First-principles data

Compound & Symmetry & Case & Method & Remark & Result & measured \\
\hline
In$_3$Ga$_2$P$_2$Bi$_3$ & No. 5 & - & PET-MAD-S 1.6 (machine-learned potential) & - & V/N 30 Å^3/atom & - \\
Mn$_3$FeNi$_2$ & No. 123 & under biaxial strain of -3% in the (110) plane & SevenNet-l3i5 (machine-learned potential) & doubtful: it relaxed to a cell whose proportions differ from the given one's by over 8% & V/N 11 Å^3/atom & - \\
Ag3O & P-31m & - & PBEsol & - & V/N 15 Å^3/atom & volume = 15.16 Å³/atom (diffraction) \\
Mg3Zn2S2SeTe2 & Cm & - & PBEsol & - & conduction-band effective mass 0.17 m_0 & - \\
Mn$_2$CoSn$_3$ & No. 65 & - & PBEsol & - & formation energy -0.1 eV atom⁻¹ & - \\
PtPdIn & No. 12 & - & PET-OMat-S (machine-learned potential) & - & formation energy -0.5 eV atom⁻¹ & - \\
MgLa$_3$Y$_2$ & No. 123 & under uniaxial strain of +0.75% in the [110] direction & r2SCAN & doubtful: it relaxed to a cell whose proportions differ from the given one's by over 8% & density of states N(E) averaged over approximately E$_F$ ± 0.2 eV 1.404 states/eV per atom; E$_{strained}$ − E$_{unstrained}$ 0.057 meV atom⁻¹; uniaxial tensile stress (negative in compression) 0.175 GPa & - \\
In$_6$N$_3$PAs$_2$ & No. 157 & under 2 GPa & HSE06 & - & computed energy band gap 0.0 eV & - \\
LiYAuGa & No. 216 & - & PBEsol & without LO-TO splitting & highest optical phonon frequency at Γ 303 1/cm & - \\
ScRuNiIn & No. 216 & - & HSE06 & - & lowest zone-centre optic mode frequency (negative when imaginary) 175.0 1/cm & - \\
α-V$_2$O$_5$ & - & under biaxial strain of -1% in the (001) plane & r2SCAN & - & distance from oxygen to the furthest atom in its first coordination sphere 2.020 Å; lattice strain perpendicular to the (001) planes 2.133 % & - \\
Hf$_2$MnRh & No. 123 & uniaxial ε_[110] = +1.6%, ε$_⊥$ = 0 & SevenNet-l3i5 (machine-learned potential) & - & E$_{strained}$ − E$_{unstrained}$ 2.337 meV atom⁻¹; uniaxial tensile stress (negative in compression) 2.714 GPa & - \\
ordered Al$_{0.5}$Ga$_{0.5}$As$_{0.5}$Sb$_{0.5}$ & No. 9 & - & PBEsol & - & B$_0$ 61 GPa & - \\
TbCuP$_2$ & No. 119 & - & PBEsol & - & density of states N(E) averaged over approximately E$_F$ ± 0.2 eV 2.067 states/eV per atom; mean Fermi velocity ⟨v$_F$⟩ 0.797 10⁵ m/s; spin polarization ratio near the Fermi energy -87.95 %; largest on-site spin moment 5.696 μB & - \\
Hf$_2$Cr$_3$Mn & No. 166 & under uniaxial strain of +3.6% in the [11$\bar{2}$0] direction & PBEsol & - & lowest zone-centre optic mode frequency (negative when imaginary) 151.1 1/cm & - \\
B$_2$NP & No. 160 & under biaxial strain of +4.5% in the (10$\bar{1}$0) plane & HSE06 & - & computed smallest direct gap 1.492 eV; E$_{strained}$ − E$_{unstrained}$ 59.57 meV atom⁻¹; average of the two in-plane principal stresses (tension taken as positive) 22.65 GPa & - \\
Al6NP2As3 & P3m1 & - & HSE06 & - & computed smallest direct gap 0.808 eV & - \\
ordered Zn$_{0.5}$Hg$_{0.5}$InF$_5$ & No. 2 & - & DD-r²SCANH & - & computed energy band gap 7.0 eV & - \\
Ca2NCl & R-3m & - & optB88-vdW & doubtful: it includes the strain energy of another functional's geometry & formation energy -1.9 eV atom⁻¹ & - \\
La$_2$Co$_3$AgSi$_4$ & No. 21 & - & PBEsol & - & density of states N(E) averaged over approximately E$_F$ ± 0.4 eV 0.746 states/eV per atom; spin polarization ratio near the Fermi energy 0.27 %; polycrystalline shear modulus in the Voigt-Reuss-Hill approximation 65.23 GPa; VRH Young's modulus 166.7 GPa; highest Gamma-point phonon wavenumber of the calculated cell 374.4 1/cm; largest on-site spin moment 0.751 μB & - \\
Hf3TiC4 & I4/mmm & - & PET-OMat-S (machine-learned potential) & - & lowest zone-centre optic mode frequency (negative when imaginary) 152.7 1/cm & - \\
beta-WB & No. 63 & under uniaxial strain of +2.4% in the [010] direction & PBEsol & - & density of states N(E) averaged over approximately E$_F$ ± 0.2 eV 0.409 states/eV per atom; mean Fermi velocity ⟨v$_F$⟩ 6.708 10⁵ m/s; E$_{strained}$ − E$_{unstrained}$ 5.913 meV atom⁻¹; uniaxial tensile stress (negative in compression) 7.649 GPa & - \\
Ti3Pd & Pm-3n & - & BEEF-vdW & - & computed energy band gap 0.0 eV & - \\
hcp Cd & - & under uniaxial strain of -1.5% in the [11$\bar{2}$0] direction & HSE06 & - & density of states N(E) averaged over approximately E$_F$ ± 0.2 eV 0.254 states/eV per atom & - \\